Computed values

Calculations on orthorhombic YLaO3 with the Bethe-Salpeter equation for an X-ray absorption spectrum (on r²SCAN's bands) (remark: at one of O's 2 sites) yield an O K-edge XANES first-peak cross section (BSE) of 2.30 Mb.

Calculations on In4BaSe7 in Pmn21 with r²SCAN+rVV10 yield a heat of formation of -0.98 eV/atom.

With hybrid DFT (HSE06), we obtain for MgSrBaTeO6 in P4/nmm a calculated E_g^dir of 4.35 eV, a volumetric mass density of 6.09 g/cm^3 and a decomposition energy (negative if stable) of 4 meV atom⁻¹.

With r²SCAN+rVV10, we obtain for the SnK2Te2 (130) surface in Cmc21 (remark: perhaps lowered by a distortion) an E_surf of 0.30 J m-2.

Calculations on CoBa2O4 in P21/c with r²SCAN+U yield an average volume per atom of 17.0 A^3/atom. In experiments on it, the volume is 16.64 Å³/atom (293 K, diffraction).

Calculations on In2BaP2 in P63/mmc with hybrid DFT (HSE06) yield a calculated E_gap of 0.79 eV.

With Boltzmann equation in r²SCAN+rVV10, we obtain for Sn2BaP2 in R-3m a r2SCAN average phonon linewidth-to-frequency ratio at 300 K of 0.7 %.

With DFT (r2SCAN), we obtain for the Zn10YCa (013) surface in Pmmm an E_surf of 1.22 J m-2.

Calculations on RuScSr2O6 in C2/m with DFT (r2SCAN) yield an energy gain of the most stable spin configuration, collinear or otherwise, over ferromagnetic alignment of 65 meV per magnetic atom.

With hybrid DFT (HSE06), we obtain for Sc3BiS6 in P21/m (temperature: 300) a κ_L along the highest-κ_L direction (BTE, HSE06, 300 K) of 2.53 W m⁻¹ K⁻¹, an isotopically pure mean κ_L at 300 K (HSE06, BTE) of 1.67 W m⁻¹ K⁻¹, a Γ_4ph/Γ_total of heat-carrying modes (300 K, BTE, HSE06) of 9.6 %, a Λ at κ_cum/κ_L = 0.5 (HSE06 phonon BTE, 300 K) of 5.3 nm, a phonon thermal conductivity along a at 300 K from the BTE with HSE06 force constants of 1.03 W m⁻¹ K⁻¹ and a lattice thermal conductivity along the b axis at 300 K from the Boltzmann transport equation with HSE06 of 2.53 W m⁻¹ K⁻¹.

Calculations on HfIn2S3 in P21/m with HSEsol yield an average volume per atom of 24.2 A^3/atom.

With hybrid DFT (HSE06), we obtain for CdBaF4 in Cmc21 a calculated E_gap of 5.98 eV.

Calculations on cubic RbNiF3 in Pm-3m (temperature: 300, grain: 20) with hybrid DFT (HSE06) yield a Γ_4ph/Γ_total of heat-carrying modes (300 K, BTE, HSE06) of 10.4 % and a Λ at κ_cum/κ_L = 0.5 (HSE06 phonon BTE, 300 K) of 11.5 nm.

With DFT (r2SCAN), we obtain for La4SnTe3 in P2/c an average volume per atom of 34.9 A^3/atom.

With DFT (r2SCAN), we obtain for Cu2Sc in I4/mmm a shear modulus G of 46 GPa and a Young's modulus E of 122 GPa.

Calculations on SnAuK in C2/m with the Boltzmann equation for a metal (r²SCAN, scaled by Ziman's formula, with PBEsol's spin-orbit correction) yield a Ziman resistivity ρ_e-ph at T = 77 K (r²SCAN plus SOC correction, if any) of 11.73 μΩ-cm.

Calculations on IrBa2RbO6 in P21/c with DFT (r2SCAN) yield an average volume per atom of 17.1 A^3/atom.

Calculations on Sr3(BO3)2 in R-3c with DFT (r2SCAN) yield a magnetic moment per atom of 0.00 μB per atom.

Calculations on NaGaGe2O6 in C2/c with r²SCANh yield a calculated E_gap of 4.68 eV.

With hybrid DFT (HSE06), we obtain for Y4Ga2O9 in P21/c a calculated E_g^dir of 5.33 eV.

Calculations on VB2O4 in C2/c with Boltzmann equation in r²SCAN+U+rVV10 yield a coherence fraction κ_C/κ_L at 300 K (r2SCAN+U, BTE) of 0.80 % and a r2SCAN+U BTE mode-averaged phonon linewidth normalized by frequency at 300 K of 0.46 %.

With DFT (r2SCAN), we obtain for Pd3Si in Pnma an unscreened plasma frequency ω_p from the r²SCAN functional of 2.79 eV, a line resistivity at 8 nm linewidth and 300 K (square cross-section, r2SCAN) of 48.1 μΩ-cm, a ρ_ph(77 K) from Ziman's resistivity formula of 4.24 μΩ-cm, a Drude relaxation time at 300 K (r2SCAN) of 26.2 fs, a phonon-limited temperature coefficient of resistivity α (r2SCAN, 300 K) of 0.360 % per K and a ρ_max/ρ_min over crystal directions in r2SCAN of 1.55.

Calculations on Y2CrO6 in I-42m with r²SCAN+U yield a heat of formation of -2.98 eV/atom.

With r²SCAN0, we obtain for pyrochlore Ti2Dy2O7 a volumetric mass density of 7.01 g/cm^3 and a decomposition energy (negative if stable) of 6 meV atom⁻¹. As measured, Ti2Dy2O7 (Fd-3m) has a density of 6870 kg/m³, or 6.87 g/cm³.

Calculations on YVO3 in Pnma (element: V) with PBEsol+U+V yield an average Hubbard interaction ⟨U⟩ by the linear-response (LR) method of 6.03 eV, a mean extended Hubbard parameter V for metal–ligand pairs (linear response) of 1.08 eV and a d-state share of the valence band edge calculated with PBEsol+U+V of 51 %.

Calculations on the (010) surface of BaSiN2 in Cmce with DFT (r2SCAN) yield an E_surf of 0.52 J m-2.

Calculations on huebnerite WMnO4 with Slack's formula on r²SCAN+U's elastic constants yield a κ_lat at 300 K from Slack's equation of 3.7 W m⁻¹ K⁻¹.

Calculations on Mn2BiO6 in P-31m with DFT (r2SCAN) yield a κ-weighted median phonon MFP (r2SCAN, BTE, 300 K) of 36.3 nm and a fractional four-phonon contribution to the inverse lifetime of heat-carrying phonons at 300 K from Boltzmann transport theory at the r2SCAN level of 4.0 %.

Calculations on Rh2BeO4 in Pnma with hybrid DFT (HSE06) yield a calculated E_gap of 2.85 eV.

With DFT (r2SCAN), we obtain for ThIr2Si2 in P4/nmm a calculated E_gap of 0.00 eV. When ThIr2Si2 (P4/nmm) is measured, the band gap is 0 eV (a metal, no gap).

With r²SCAN+rVV10, we obtain for In3ZnZr2 in I-4m2 a bulk elastic modulus of 99 GPa.

With DFT (r2SCAN), we obtain for AuLaO2 in P63/mmc a heat of formation of -2.38 eV/atom.